{"compound": "trigonal HfSe6TiZr", "space_group": "P3m1, trigonal", "method": "MACE-MPA-0 (machine-learned potential)", "V/N [Å3/atom]": 21.4}
{"compound": "monoclinic HfPtS4", "space_group": "P2/m, monoclinic", "system": "(100)-plane biaxial strain: -1.2%", "method": "PBE+D3(BJ)", "length of lattice vector a [Å]": 5.691, "b [Å]": 3.546, "unit-cell edge length c [Å]": 5.792, "ρ [g/cm³]": 7.133, "mean NN distance [Å]": 2.437, "shortest S–X distance (X in the first shell) [Å]": 2.409}
{"compound": "orthorhombic Hf2NbO8Zr", "space_group": "Pmm2, orthorhombic", "system": "-1.5% uniaxial deformation along [100]", "method": "PBE", "remark": "doubtful", "DOS within ~0.4 eV of EF [states/eV per atom]": 0.261}
{"compound": "L12 Cu3Pd", "method": "PBEsol", "V/N [Å3/atom]": 12.2, "experiment": "volume 12.56 Å³/atom (diffraction)"}
{"compound": "Rh5B4", "space_group": "P63/mmc", "system": "+2% uniaxial strain along [11-20]", "method": "PBEsol", "strain averaged over the two transverse directions [%]": -0.801}
{"compound": "rhombohedral BiGeS4Sb", "space_group": "R3m, rhombohedral", "method": "LDA", "remark": "doubtful: the gap is so narrow that the bands may be inverted", "harmonic average of the effective mass of holes over crystal directions [mₑ]": 0.266}
{"compound": "PtSe4Sn", "system": "isolated sheet", "method": "PBE", "E_vac − E_VBM [eV]": 5.91}
{"compound": "Hf8C3N3", "space_group": "C2/m", "method": "PET-OMAD-S (machine-learned potential)", "remark": "without LO-TO splitting", "highest-frequency Γ mode without LO–TO splitting [cm⁻¹]": 665}
{"compound": "monoclinic CrMo2N4Nb", "space_group": "P2/m, monoclinic", "method": "MACE-MPA-0 (machine-learned potential)", "VRH shear modulus G [GPa]": 156.3, "VRH Young's modulus [GPa]": 406.7, "Hill-averaged Poisson ratio": 0.301, "longitudinal sound speed in the polycrystalline material [km s⁻¹]": 8.144, "aggregate shear-wave velocity VS [km s⁻¹]": 4.348, "Debye temperature (elastic) [K]": 674.3}
{"compound": "SnSSe", "system": "sheet", "method": "HSE06", "E_vac − E_VBM [eV]": 6.63}
{"compound": "trigonal Hg3PbS6Zn2", "space_group": "P3m1, trigonal", "method": "PBE", "E_f [eV atom⁻¹]": -0.34}
{"compound": "ZrTi3O8", "space_group": "P1", "method": "PBE", "remark": "doubtful", "harmonic average of the effective mass of holes over crystal directions [mₑ]": 2.856}